According to HSE06@PBE, CdGa2O4 [R3m] (+3% shear strain between [1-100] and [0001]) has a calculated min. direct gap of 3.096 eV. In the lab, unstrained CdGa2O4 (Fd-3m) shows a band gap of 3.5 eV (powder, diffuse reflectance). According to PBE0, Cs2SrV4O12 [P4/mmm] has a calculated min. direct gap of 4.877 eV. According to HSE06@PBE, AlIn2N3 [Cmc2_1] (+3% biaxial strain in the (001) plane) has a calculated min. direct gap of 1.332 eV. According to PBE0@PBE, Al2GaInP4 [Pm] (+2.25% shear strain between [001] and [100]) has a calculated min. direct gap of 2.855 eV. At the DFT-HSE06 level, Al5As6B [P3m1] shows a calculated min. direct gap of 0.896 eV. At the WC level, cubic perovskite CsF3Hg shows a calculated min. direct gap of 2.629 eV. At the HSE06@PBE level, Pb2SSe [R-3m] shows a calculated min. direct gap of 0.718 eV. Measurements on PbS0.5Se0.5 (alloy, Fm-3m) find a band gap of 0.33 eV (300 K). At the PBE0@PBE level, Hg3MgS8Zn4 [Pm] shows a calculated min. direct gap of 2.478 eV. According to HSE06@PBE, rutile SnO2 [P42/mnm] (-1.5% uniaxial strain along [001]) has a calculated min. direct gap of 2.829 eV. In experiments on SnO2 (P42/mnm), the band gap is 3.6 eV (n-type). At the PW91 level, CdO2Zn [Pmc2_1] (+1.5% uniaxial strain along [100], other dimensions held) shows a calculated min. direct gap of 0.188 eV. According to PBE+D3(BJ), Al4In4NP7 [Cm] (on the lattice of Ga4Al4NP7) (remark: doubtful: the gap is so narrow that the bands may be crossed or inverted) has a calculated min. direct gap of 0.108 eV. At the DFT-HSE06 level, AlGaN2 [P3m1] (on the lattice of InAlN2) shows a calculated min. direct gap of 2.504 eV. According to DFT-r2SCAN, Ge6Sn2Se7Te [Pm] (-1.5% biaxial strain in the (001) plane) (remark: doubtful: the gap is so narrow that the bands may be crossed or inverted) has a calculated min. direct gap of 0.257 eV. At the GFN1-xTB (tight binding) level, S3SeW2 [Cm] (-1% uniaxial strain along [010]) shows a calculated min. direct gap of 1.932 eV. According to DFT-PBEsol, InI [P63/mmc] has a calculated min. direct gap of 1.842 eV. According to DFT-HSE06, InO3Sc [R-3] (-0.5% biaxial strain in the (0001) plane) has a calculated min. direct gap of 4.666 eV. At the HSE06@PBE level, GaInS2 [P-3m1] (-1.5% biaxial strain in the (0001) plane) shows a calculated min. direct gap of 2.126 eV. At the DFT (LDA) level, a 2D sheet of SeTeW (on the lattice of ZrSeTe) (remark: doubtful: the gap is so narrow that the bands may be crossed or inverted) shows a calculated min. direct gap of 0.718 eV. At the DFT-PBE level, rutile magnesium fluoride (-2% biaxial strain in the (001) plane) shows a calculated min. direct gap of 6.992 eV. In experiments on unstrained MgF2 (P42/mnm), the band gap is 12.2 eV. According to PBE+D3(BJ), ZrSSe [P2/m] has a calculated min. direct gap of 0.511 eV. At the HSE06@PBE level, GeSiO4 [Ima2] (on the lattice of SnSiO4) shows a calculated min. direct gap of 4.681 eV. At the DFT-PBEsol level, O6PbSr2Ti [P4/mmm] shows a calculated min. direct gap of 1.050 eV. At the GW (G0W0@PBE) level, ε-molybdenum trioxide shows a calculated min. direct gap of 4.023 eV. In the lab, MoO3 (orthorhombic alpha-MoO3, Pnma) shows a smallest direct gap of 3.2 eV (nanostructure, diffuse reflectance spectroscopy). At the PBEsol+D3 level, bismuth oxyselenide [I4/mmm] (+1.6% biaxial strain in the (110) plane) shows a calculated min. direct gap of 1.276 eV. At the DFT-r2SCAN level, NbSe5Ta [P1] shows a calculated min. direct gap of 0.410 eV. According to DFT-PBEsol, Ge3Si7 [R3m] has a calculated min. direct gap of 0.922 eV. At the DFT-HSE06 level, Ag3VO4 [C2/c] shows a calculated min. direct gap of 2.594 eV. According to DFT-PBEsol, AlGa2P3 [P3m1] has a calculated min. direct gap of 1.879 eV. At the PBE0@PBE level, CdSe2Zn [P3m1] (+1.5% uniaxial strain along [0001], other dimensions held) shows a calculated min. direct gap of 2.240 eV. Measurements on unstrained CdSe2Zn (alloy, F-43m) find a band gap of 2.1 eV (experimental value quoted from Adachi's 2009 compilation). According to DFT-HSE06, H2MoO6Zr [R-3] has a calculated min. direct gap of 3.066 eV. At the PBEsol+D3 level, CuAu-ordered AlInAs2 [P-4m2] (+0.8% uniaxial strain along [110]) shows a calculated min. direct gap of 0.733 eV. According to PBE0, PZT 50/50 [P4mm] has a calculated min. direct gap of 4.104 eV.